First-principles data

Pd2BaAs2 (#12), at 3 GPa / DFT-LDA (remark: doubtful) / mean density of states in a window of roughly ±0.2 eV centred on E_F 0.480 states/eV per atom
Nb3Te (Pm-3n) / r2SCAN+rVV10 / volume per atom 18.4 Å³ per atom
Nb2Zr2C3 (#12) / r2SCAN meta-GGA / volume per atom 13.8 Å³ per atom
Cs2HI (#127), +1% biaxial strain in the (001) plane / DFT (PBEsol) (remark: without LO-TO splitting) / top zone-centre optical mode 609 cm^-1
AlInSe2 (R3m) / vdW-DF (remark: doubtful: it includes the strain energy of another functional's geometry) / E_form -0.68 eV atom⁻¹
MoIr3 (P63/mmc), +3% uniaxial strain along [1-100] / r2SCAN meta-GGA / volume per atom 14.7 Å³ per atom; vs measured: unstrained MoIr3 (P63/mmc): volume = 14.29 Å³/atom (diffraction)
CaMnO3 (Pm-3m) / DFT (PBEsol) (remark: not the ground state) / mean density of states in a window of roughly ±0.2 eV centred on E_F 0.432 states/eV per atom / degree of spin polarisation around E_F 97.92 % / largest atomic spin magnetic moment 2.398 μ_B; vs measured: CaMnO3 (perovskite, Pnma): ordered moment = 2.7 μB (for Mn, 97% of Mn as Mn4+)
MgCd3Zn2Se6 (Cm) / HSE06 hybrid DFT (remark: doubtful: the differences between the cells may be largely numerical noise or rounding) / theoretical energy gap 1.96 eV
Pt2Se3 (#166) / vdW-DF-cx / volume per atom 19.5 Å³ per atom
MgPbSn2Te4 (Imma), Imma order with 46% unlike pairs / HSE06 hybrid DFT (remark: doubtful: it includes the strain energy of another functional's geometry) / configurational energy (P2/m ordering taken as zero) -0.064 meV/atom
CdHgAgSiS4 (#82) / r2SCAN meta-GGA / D_calc 4.997 g cm⁻³ / average nearest-neighbour interatomic distance 2.334 Å / lattice parameter along the a axis 5.541 Å / unit-cell edge length c 12.49 Å / ⟨d⟩ from the Hg site to its 4 NNs 2.794 Å
MoCs3O3F3 (#146) / HSE06 hybrid DFT / E_form -2.51 eV atom⁻¹
tetragonal LaVO4 (I41/amd), +0.75% biaxial strain in the (001) plane / HSE06 hybrid DFT / strain perpendicular to the (001) plane -0.366 %
InRu4Zr5 (#123), -2.4% uniaxial strain along [100] / mBEEF (remark: doubtful) / mean density of states in a window of roughly ±0.2 eV centred on E_F 0.434 states/eV per atom / strain energy 8.947 meV/atom
Lu2Sr3O5Te (#123) / SevenNet-l3i5 (machine-learned potential) / shear modulus (VRH average) 31.56 GPa / VRH Young's modulus 83.50 GPa / elastic tensor component C11 147.4 GPa / elastic tensor component C12 95.24 GPa / elastic tensor component C13 42.87 GPa / elastic tensor component C33 93.90 GPa
C20H28Br2O4 (P21/c), at 2 GPa / optB86b-vdW / harmonic mean of the directional hole effective masses 3.436 mₑ
BiSnIn2Au (#156) / DFT (PBEsol) / mean density of states in a window of roughly ±0.2 eV centred on E_F 0.482 states/eV per atom
CrMo2WC4 (#38) / SCAN+rVV10 / mean density of states in a window of roughly ±0.4 eV centred on E_F 0.245 states/eV per atom
Mo3V5 (#123), +1.2% uniaxial strain along [001] / r2SCAN meta-GGA / mean density of states in a window of roughly ±0.2 eV centred on E_F 1.062 states/eV per atom / strain energy 1.498 meV/atom / σ (uniaxial, tension positive) 2.720 GPa
Co6BSnPb (#129) / AM05 (remark: doubtful: it includes the strain energy of another functional's geometry) / E_form 0.01 eV atom⁻¹
Cu3NiPt2 (#12) / EAM (force field) / shear modulus (VRH average) 53.57 GPa / VRH Young's modulus 145.9 GPa / Poisson's ratio (Hill) 0.362 / aggregate compressional wave velocity V_P 4.111 km s⁻¹ / polycrystalline transverse sound velocity 1.911 km s⁻¹ / Debye characteristic temperature from elastic data 279.4 K
Sn4Ni6Pd (#156) / MACE-MPA-0 (machine-learned potential) / volume per atom 15.3 Å³ per atom
C4H9NO4Se (#7) / rVV10 (remark: doubtful) / m_e* 2.90 mₑ
RuZrSi (#189), +1.5% uniaxial strain along [11-20] / DFT-LDA / mean density of states in a window of roughly ±0.2 eV centred on E_F 0.488 states/eV per atom
Mg4CdHgS6 (P2/m) / r2SCAN meta-GGA / volume per atom 18.7 Å³ per atom
OsCrW (#74), on the lattice of WCrFe / r2SCAN meta-GGA / average nearest-neighbour interatomic distance 2.450 Å / ⟨d⟩ from the Os site to its 6 NNs 2.373 Å
NbS2 (R-3m), -1.2% biaxial strain in the (0001) plane / rVV10 / mean density of states in a window of roughly ±0.2 eV centred on E_F 0.616 states/eV per atom / mean Fermi speed 4.211 10⁵ m/s / strain energy 3.022 meV/atom / mean in-plane stress (negative in compression) -2.060 GPa
PtRhMnTa (#47), spins up-up-down / DFT (PBEsol) / total magnetic moment per atom 0.20 Bohr magnetons per atom
RhCu7 (Fm-3m) / PET-OMat-S (machine-learned potential) / E_form 0.00 eV atom⁻¹
Ru2CaSrO6 (#12) / HSE06 hybrid DFT / mean density of states in a window of roughly ±0.4 eV centred on E_F 0.296 states/eV per atom
ZnNi3Hf4 (#123) / DFT (PBEsol) / volume per atom 15.9 Å³ per atom
CuPd5 (#187) / DFT (PBEsol) / mean density of states in a window of roughly ±0.2 eV centred on E_F 1.680 states/eV per atom / shear modulus (VRH average) 52.92 GPa / VRH Young's modulus 145.7 GPa / elastic tensor component C11 288.6 GPa / elastic tensor component C12 174.3 GPa / elastic tensor component C13 134.1 GPa